r2SCAN shifted to the HSE06 gap + SOC predicts that half-Heusler ScPdBi (space group F-43m) has an α at 589 nm (direct transitions only) of 43 per μm and a η_max of an ideal 0.5 μm thick solar cell (direct transitions only) of 3.2 %.
r2SCAN predicts that Zr2Co3Ni (space group R-3m) has a lightness in the CIE L*a*b* color space of 82, a CIELAB red-green coordinate a* of 1, a CIE b* of 2 and a CIELAB chroma C* of 3.
r2SCAN predicts that Ti3Co4In (space group P4/mmm) has a Co magnetic moment of 1.27 μB.
r2SCAN shifted to the HSE06 gap gives PbCuF6 (space group P-1) a long-wavelength refractive index of 1.72, a high-frequency relative permittivity of 2.98, a refractive index at 589 nm of 1.82, a birefringence Δn at long wavelengths of 0.236, a birefringence Δn at 589 nm of 0.376 and an Abbe number of 6.2.
r2SCAN+rVV10 predicts that C22H28I2N4O2PtS2 (space group P-1) has a per-atom electron population of the occupied N(2p) states of 3.4, an occupied N 2p band center relative to the valence band maximum of -6.22 eV, a per-atom electron population of the occupied H(1s) states of 0.7, an occupied H 1s band center relative to the valence band maximum of -5.74 eV, a per-atom electron population of the occupied Pt(5d) states of 8.9 and an occupied Pt 5d band center relative to the valence band maximum of -2.08 eV.
r2SCAN predicts that NiFeS4 (space group P21/c) has a Bader volume averaged over Ni sites of 10.0 Å³, a Bader volume averaged over Fe sites of 9.4 Å³ and a Bader volume averaged over S sites of 16.4 Å³.
r2SCAN+rVV10 predicts that SnSbSe2Br (space group P21/m) has a Bader volume averaged over Sn sites of 26.4 Å³, a Bader volume averaged over Sb sites of 22.7 Å³, a Bader volume averaged over Se sites of 31.1 Å³ and a Bader volume averaged over Br sites of 37.3 Å³.
r2SCAN+rVV10 gives AgCuAl2Te4 (space group I-4) a bulk modulus B of 54 GPa.
r2SCAN+rVV10 gives Rb2NaCuCl6 (space group Fm-3m) an energy above the convex hull of 24 meV atom⁻¹, a cohesive energy (E_coh) of 3.10 eV atom⁻¹ and a D_calc of 3.10 g/cm^3.
r2SCAN gives La2CdSi2 (space group P4/mbm) an electric field gradient Vzz at Si of -3.85 ×10²¹ V/m² and a quadrupole asymmetry parameter for silicon of 0.10.
r2SCAN predicts that Mg2AgIn3 (space group Pmm2) has a hyperbolic bandwidth of 0.00 eV and a mean imaginary part of the interband dielectric function from 800 to 2500 nm of 51.
r2SCAN predicts that TiNb4Mn5 (space group P4/mmm) has an unscreened plasma energy of the conduction electrons of 4.76 eV, an unscreened plasma energy (minimum over polarisation directions) of 4.39 eV, an energy of the lowest plasmon mode of 11.05 eV, a solar absorptivity of the opaque material of 40 %, a visible transmittance T_vis at a film thickness of 10 nm of 8 % and a hyperbolic bandwidth of 0.00 eV.
r2SCAN predicts that Sr3Sc2Si3O12 (space group Ia-3d) has an electric field gradient Vzz at Sr of -10.2 ×10²¹ V/m², a quadrupole asymmetry parameter for strontium of 0.60, a Sr NQCC (absolute value) of 75.0 MHz, a highest Sr NQR frequency of 12.1 MHz, an electric field gradient Vzz at Sc of 3.57 ×10²¹ V/m² and a quadrupole asymmetry parameter for scandium of 0.00.
r2SCAN predicts that Ce2(CN2)N2 (space group P-3m1) has a Bader volume averaged over Ce sites of 17.1 Å³, a Bader volume averaged over C sites of 8.1 Å³ and a Bader volume averaged over N sites of 15.8 Å³.
r2SCAN predicts that AgAuZn5 (space group P4/mmm) has an interband contribution to ε2 at 0.5 eV of 34, an interband contribution to ε2 at 0.75 eV of 45, an interband contribution to ε2 at 1 eV of 49, an interband contribution to ε2 at 1.25 eV of 30, an interband contribution to ε2 at 1.5 eV of 25 and an interband contribution to ε2 at 2 eV of 18.
r2SCAN+U gives ZnNiSnO4 (space group Imma) a net magnetization of 0.00 Bohr magnetons per atom.
r2SCAN gives Bi3RhO7 (space group C2221) a DOS(EF) of 0.46 per eV per atom.
r2SCAN+rVV10 gives TeOF2 (space group P21) a theoretical minimum direct band gap of 4.77 eV and a theoretical band gap including spin-orbit coupling of 4.63 eV.
r2SCAN predicts that niobium monoboride (space group Pnma) has a Re εr at 633 nm wavelength of 2.7 and a dielectric loss factor ε″ at 633 nm wavelength of 24.
r2SCAN gives Sc3Sb2O2 (space group C2/m) a Bader volume averaged over Sc sites of 10.7 Å³, a Bader volume averaged over Sb sites of 38.7 Å³ and a Bader volume averaged over O sites of 13.4 Å³.
r2SCAN predicts that MoRhPt2 (space group Pmm2) has a cell volume per atom of 14.8 Å³/atom.
r2SCAN+rVV10 gives Cs2Ba3Cu2Sb2S10 (space group C2/m) an electric field gradient Vzz at Cs of -5.05 ×10²¹ V/m², a quadrupole asymmetry parameter for cesium of 0.27, a Cs NQCC (absolute value) of 0.419 MHz, a highest Cs NQR frequency of 0.089 MHz, an electric field gradient Vzz at Cu of -2.54 ×10²¹ V/m² and a quadrupole asymmetry parameter for copper of 0.98.
HSE06 predicts that La4Si2O7Se3 (space group I41/amd) has a theoretical VBM–CBM gap of 3.33 eV.
r2SCAN gives Bi(IO3)3 (space group P21/c) a hole effective mass at 18 degrees from the direction perpendicular to the bc plane of 1.9 m₀, an effective hole mass along a direction tilted 18° from the c axis of 4.4 m₀ and a hole mass along the b-axis of 8.6 m₀.
r2SCAN predicts that Pt2B (space group P21/c) has a DOS(EF) of 0.26 per eV per atom.
r2SCAN+rVV10 gives LaCm3O4Br4 (space group Amm2) a heat of formation of -3.15 eV atom⁻¹.
r2SCAN+rVV10 gives ruthenium diselenide (space group C2/m) a cell volume per atom of 20.6 Å³/atom. As measured, RuSe2 (Pa-3) has a volume of 17.42 Å³/atom (diffraction).
r2SCAN predicts that Sc4RuCu2Zn (space group R-3m) has a mean imaginary part of the interband dielectric function from 800 to 2500 nm of 25.
r2SCAN+rVV10 predicts that AsTe (space group Fm-3m) has a cell volume per atom of 25.4 Å³/atom.
r2SCAN gives Ca2AuSi (space group P21/m) a DOS(EF) of 0.49 per eV per atom.
r2SCAN predicts that Ca2RhGe (space group Amm2) has a NN Rh–Ge separation of 2.40 Å, a NN Ca–Ge separation of 3.04 Å and a NN Ca–Rh separation of 3.05 Å.
r2SCAN predicts that SrTc2F11 (space group I4/mcm) has a heat of formation of -2.78 eV atom⁻¹.